First-principles data

| compound | space group | case | method | remark | result | experiment |
|---|---|---|---|---|---|---|
| Sn3Ge2 | Cm, monoclinic | As_{Ge} (next to 3 Ge and 1 Sn), site fraction 1/12 | HSE06 | - | electronic density of states near the Fermi level (within about 0.4 eV) 0.093 states/eV per atom | - |
| ScSbTe3 | Pnma | (010) surface, 6.3 Å film | PBEsol | - | computed E_gap 0.43 eV | - |
| Ru4FeIr4 | I4/mmm, tetragonal | (101) slab, 6.8 Å thick layer | PBEsol | - | mean nearest-neighbour distance 2.538 Å; z_max − z_min of the slab's atomic positions 5.427 Å; closest atom–atom distance 2.506 Å | - |
| Sr2AuGe3 | Fmmm, orthorhombic | Zn_{Ge} (site 2 of 2), site fraction 1/12 | HSE06 | - | electronic density of states near the Fermi level (within about 0.4 eV) 0.246 states/eV per atom | - |
| Ru2PtGa3 | P4/mmm | - | rev-vdW-DF2 | - | electronic density of states near the Fermi level (within about 0.4 eV) 0.501 states/eV per atom | - |
| CaMg3C4O12 | R32 | P substituting for O (site 2 of 3), 1 in 24 | RS-DDH | - | computed largest gap near EF 4.482 eV; computed E_gap (HOMO-LUMO) 4.482 eV; net spin magnetization integrated over the cell 1 μ_B; maximum site-projected spin moment 0.390 μ_B | - |
| SrCu2O2 | I41/amd | Ir substituting for Sr, 10% Ir | HSE06 | - | computed E_gap (HOMO-LUMO) 0.364 eV; net spin magnetization integrated over the cell 3 μ_B; maximum site-projected spin moment 1.601 μ_B | - |
| BaMnRhP2 | I-4m2, tetragonal | Co_{Mn}, site fraction 1/5 | HSEsol | - | electronic density of states near the Fermi level (within about 0.4 eV) 0.277 states/eV per atom | - |
| Ba2OsInO6 | Fm-3m, cubic | La_{Ba}, site fraction 1/8 | r²SCAN+rVV10 | not the ground state | substitution energy E_sub -0.71 eV | - |
| Mn3PtS8 | R-3m, rhombohedral | - | r²SCAN+rVV10 | - | magnetic moment 0.75 Bohr magnetons per atom | - |
| Mg3PtAu2 | P4/mmm | (110) surface, 6.7 Å film | HSE12s | doubtful: it includes the strain energy of another functional's geometry | surface energy γ 0.98 J m-2 | - |
| Al5P3Sb2 | Imm2, orthorhombic | (100) slab, 6.1 Å thick layer | HISS | - | computed E_gap 0.93 eV | - |
| Ba2UMnO6 | Fm-3m, cubic | - | HISS | doubtful | computed largest gap near EF 2.649 eV | - |
| MgTiO3 | P-1, triclinic | - | rigid-ion Morse (force field) | - | polycrystalline shear modulus in the Voigt-Reuss-Hill approximation 29.69 GPa; VRH Young's modulus 78.43 GPa; ν_VRH 0.321; polycrystalline longitudinal sound velocity 6.383 km/s; speed of sound (shear waves, polycrystal) 3.277 km/s; θD from the mean sound velocity 448.8 K | MgTiO3 (R-3): Debye temperature = 687 K (from elastic constants, from the density and sound velocities measured by Liebermann); MgTiO3 (ilmenite structure, R-3): longitudinal speed of sound = 8.38 km/s (polycrystal), transverse speed of sound = 4.49 km/s (polycrystal) |
| Mg3Rh2PdIn3 | P-62m, hexagonal | - | r²SCAN+rVV10 | - | electronic density of states near the Fermi level (within about 0.4 eV) 0.416 states/eV per atom | - |
| Hf3ZrO2 | Imma | - | PBEsol | doubtful: the cell and its end members may not have kept one structure | formation energy referenced to the P42/mnm phases of Zr2O and Hf2O 0.597 meV atom⁻¹ | - |
| BaCrO4 | I41/amd | (100) surface, 7.8 Å film | PET-OMat-S (machine-learned potential) | - | surface energy γ 0.22 J m-2 | - |
| BeZn4S5 | R3m, rhombohedral | - | PET-MAD-S 1.6 (machine-learned potential) | - | volume per atom 18.6 Å³ per atom | - |
| La5CoSn | P4/mmm, tetragonal | v_{Sn}^×, 28-atom supercell, referenced to the pure elements | MACE-MPA-0 (machine-learned potential) | - | formation enthalpy 3.33 eV | - |
| CaCuAs | P-6m2, hexagonal | (11-20) slab, 8.1 Å thick layer | r2SCAN | - | ionization potential 3.58 eV | - |
| Zr3NbC4 | Cmmm | B substituting for C (next to 2 Nb and 4 Zr), 12.5% B | mBEEF | - | electronic density of states near the Fermi level (within about 0.4 eV) 0.187 states/eV per atom | - |
| Hf2SnSe5Te | Cm, monoclinic | - | MS-PBEl | doubtful: it includes the strain energy of another functional's geometry | formation enthalpy -0.90 eV/atom | - |
| Nb7Ir6 | R-3m | neutral Nb vacancy (8-fold site), 52-atom cell, Ir-rich | r2SCAN | - | formation enthalpy 2.30 eV | - |
| Cd5ZnS2Se4 | P31m, trigonal | S_{Cd}^× (next to 1 S and 3 Se), 36-atom supercell | r2SCAN | - | mean outward relaxation of the nearest neighbours around the defect 0.040 Å; maximum atomic displacement in the host lattice 0.302 Å | - |